DFT results

1. BaSrHfZrO6 (space group P42/m): r²SCAN theoretical lowest direct bandgap 4.279 eV
2. zincblende aluminium arsenide (space group F-43m), biaxial ε_∥ = -1%, (001) plane: GGA-PBE theoretical lowest direct bandgap 1.813 eV; vs experimental value: unstrained AlAs (zincblende, F-43m): smallest direct gap = 3.02 eV (300 K, earlier measurement quoted from literature)
3. vacancy-ordered double perovskite rubidium hexachlorohafnate (space group Fm-3m): HSE theoretical lowest direct bandgap 5.066 eV
4. cinnabar-type mercury(II) selenide, same cell size and shape as HgS: r²SCAN+D3(BJ) theoretical lowest direct bandgap 0.890 eV; vs experimental value: unstrained HgSe (F-43m): band gap = 0.0 eV (zero-gap material)
5. Na6SbAsO8 (space group P23): r²SCAN theoretical lowest direct bandgap 3.305 eV
6. 2H-aluminium nitride, uniaxial strain ∥ [0001]: +2%: HSE03 theoretical lowest direct bandgap 5.284 eV; vs experimental value: unstrained AlN (adamantine, P63mc): band gap = 6.2 eV (300 K)
7. MoWS3Te (space group P3m1), biaxial ε_∥ = +1.5%, (0001) plane: PBE0@PBE theoretical lowest direct bandgap 2.221 eV
8. AlB3N3As (space group Pmm2): MS2 theoretical lowest direct bandgap 1.318 eV
9. 3C-carborundum, biaxial ε_∥ = +1.5%, (110) plane: GW (G₀W₀@PBE) theoretical lowest direct bandgap 5.313 eV; vs experimental value: unstrained SiC (3C, F-43m): smallest direct gap = 5.8 eV (X5v-X1c critical point transition, assigned with band calculation, reflectivity)
10. MgKSb (space group P4/nmm), biaxial ε_∥ = -2%, (001) plane: HSE06@PBE theoretical lowest direct bandgap 1.856 eV
11. ZnLiPTe4 (space group I-4): BLYP theoretical lowest direct bandgap 1.089 eV
12. CuAgCl2 (space group P3m1): GGA-PBEsol theoretical lowest direct bandgap 0.240 eV
13. MnRbSb (space group P4/nmm): PBE0 theoretical lowest direct bandgap 2.401 eV, largest local spin magnetic moment μ_spin 4.306 μ_B; vs experimental value: ordered moment = 4.22 μB (powder, for Mn, 9.9 K, neutron diffraction)
14. AlGaIn2O6 (space group R3), ε = +2% along [0001], all other strain components zero: GW (G₀W₀@PBEsol) theoretical lowest direct bandgap 3.703 eV
15. Zr2TiS6, 2D form: LDA (VWN) theoretical lowest direct bandgap 0.549 eV
16. Li2HCl (space group R-3m): HSE06@PBE theoretical lowest direct bandgap 5.129 eV
17. TaInSn2O6 (space group P4/mmm): HSE06@PBE theoretical lowest direct bandgap 2.818 eV
18. Zn3CdS3Se (space group P3m1), biaxially strained by +4.5% in the (0001) plane, cell otherwise fixed: GLLB-SC theoretical lowest direct bandgap 2.344 eV
19. Sn2Ge2SeTe3 (space group Cm), uniaxial strain ∥ [001]: +1.5%: r²SCAN theoretical lowest direct bandgap 0.628 eV
20. ZrHf2S2Se4, 2D form, +0.75% in-plane uniaxial strain perpendicular to the shortest lattice vector: HSE06@PBE theoretical lowest direct bandgap 2.469 eV
21. InGaScAlO6 (space group Cm), +2.4% biaxial strain in the (001) plane: r²SCAN theoretical lowest direct bandgap 3.240 eV
22. AlScN2 (space group Pna2_1): GGA-PBE theoretical lowest direct bandgap 3.064 eV
23. Cd2Ca2SbAsI2 (space group Fmm2), strained +3.6% in shear between [001] and [100]: GGA-PBE theoretical lowest direct bandgap 1.455 eV
24. carbon (space group Ia-3), biaxially strained by +2.4% in the (110) plane, cell otherwise fixed: PBE0@PBE theoretical lowest direct bandgap 4.364 eV; vs experimental value: unstrained C (Fd-3m): smallest direct gap = 7.3 eV (ultraviolet reflectance with Kramers-Kronig analysis)
25. MoWS4 (space group Pm), biaxial ε_∥ = +0.75%, (001) plane: GW (G₀W₀@PBEsol) theoretical lowest direct bandgap 2.037 eV; vs experimental value: unstrained Mo0.5W0.5S2 (alloy, 2H, P63/mmc): smallest direct gap = 1.94 eV (80 K, reflectance spectroscopy)
26. SnOSe (space group Cm): GGA-PBEsol (remark: doubtful: the gap is so narrow that the bands may be crossed or inverted) theoretical lowest direct bandgap 0.215 eV
27. rutile-type zirconium(IV) oxide, biaxial ε_∥ = -1%, (001) plane: HSE06@PBE theoretical lowest direct bandgap 5.636 eV; vs experimental value: unstrained ZrO2 (monoclinic, P21/c): smallest direct gap = 5.3 eV (electron energy loss spectroscopy)
28. W2S3Se (space group P3m1): HSE06@PBE theoretical lowest direct bandgap 2.003 eV
29. Bi2Sb2SeTe2S3, sheet: PBE0@PBE theoretical lowest direct bandgap 1.676 eV
30. GaInN2 (space group R3m): HSEsol theoretical lowest direct bandgap 1.234 eV; vs experimental value: In0.5Ga0.5N (alloy, wurtzite, P63mc): band gap = 1.75 eV (film, 295 K, optical absorption)
31. LiCuClBr (space group R3m): PBE0 theoretical lowest direct bandgap 3.781 eV
32. alpha-lithium aluminium oxide, at a pressure of 6 GPa: r²SCAN+D3(BJ) theoretical lowest direct bandgap 8.003 eV